Task: estimate the MACE-MPA-0 (machine-learned potential) result for MgScRu (P-62m).
Answer: elastic stiffness coefficient c$_{44}$ 49.80 GPa, Poisson's ratio (Hill) 0.357, longitudinal sound velocity v$_{l}$ (polycrystalline) 5.264 km/s, aggregate shear-wave velocity V$_{S}$ 2.479 km/s and Debye temperature from elastic constants 317.7 K

Q: What does r²SCAN+rVV10 give for Si$_{5}$C (P3m1) (keeping the Ge$_{5}$C lattice)?
A: The calculated band gap E$_{g}$ is 0.00 eV.

Q: What does HISS give for Ni$_{2}$CuAl$_{3}$ (Cmmm)?
A: The Debye temperature from elastic constants is 540.7 K.

Q: What does PBEsol give for KLi$_{2}$AsS$_{4}$ (I-42m)?
A: The V/N is 21.8 Å³ per atom.

Task: estimate the HLE17 result for Ni3In (P63/mmc) (-2.4% uniaxial strain along [1-100]).
Answer: N(E) within ~0.2 eV of E$_{F}$ 1.072 states/eV per atom, spin polarization near the Fermi level -28.09 % and largest single-site spin moment (m$_{max}$) 0.080 Bohr magnetons

Task: estimate the HSE06 result for AgIn$_{2}$PS$_{2}$ (I-4m2) (keeping the AgIn$_{2}$AsS$_{2}$ lattice).
Answer: calculated minimum direct band gap 1.104 eV

Task: estimate the HSE06 result for MgCd2Zn2S5 (Imm2) (+1% biaxial strain in the (001) plane).
Answer: calculated minimum direct band gap 2.759 eV, E$_{strained}$ − E$_{unstrained}$ 0.920 meV/atom and mean in-plane stress σ$_{∥}$ (positive = tensile) 0.645 GPa

Task: estimate the r²SCAN+rVV10 result for Zn$_{6}$S$_{3}$SeTe$_{2}$ (P3m1).
Answer: m$_{e}$* 0.16 m_e

Task: estimate the r²SCAN+D3(BJ) result for magnesium molybdate (C2/c).
Answer: harmonic mean of the directional hole effective masses 2.853 m_e

Q: What does PBEsol give for Ba$_{2}$SrRuSe$_{6}$ (R-3) (remark: without LO-TO splitting)?
A: The highest Γ-point phonon frequency is 221 cm⁻¹.

Task: estimate the MS-B86bl result for Mg$_{6}$PtGa$_{2}$ (P-62m).
Answer: V/N 19.6 Å³ per atom

Task: estimate the LDA result for Zn$_{3}$S$_{2}$Se (P3m1).
Answer: calculated minimum direct band gap 1.570 eV

Q: What does SevenNet-l3i5 (machine-learned potential) give for LaZrCo$_{2}$Si$_{2}$ (P-3m1) ((0001) biaxial strain, ε$_{∥}$ = -3%, ε$_{⊥}$ = 0)?
A: The E$_{strained}$ − E$_{unstrained}$ is 33.30 meV/atom and the mean in-plane stress σ$_{∥}$ (positive = tensile) is -10.68 GPa.

Q: What does PBEsol give for Mg$_{2}$PtPd (I4/mmm)?
A: The Debye temperature from elastic constants is 309.8 K.

Task: estimate the r2SCAN result for CdY$_{3}$N (Pm-3m).
Answer: N(E) within ~0.2 eV of E$_{F}$ 0.654 states/eV per atom, G$_{VRH}$ 64.91 GPa, isotropic Young's modulus in the Voigt–Reuss–Hill (VRH) scheme 155.7 GPa, elastic stiffness coefficient c$_{11}$ 170.1 GPa, elastic stiffness coefficient c$_{12}$ 44.26 GPa and elastic stiffness coefficient c$_{44}$ 66.29 GPa

Task: estimate the WC result for orthorhombic tridymite (silica) (C222$_{1}$) (at p = 1.5 GPa).
Answer: calculated minimum direct band gap 5.855 eV
Experiment gives SiO2 (P42/mnm) at ambient pressure an optical gap of 8.75 eV (single crystal, 290 K, optical absorption threshold).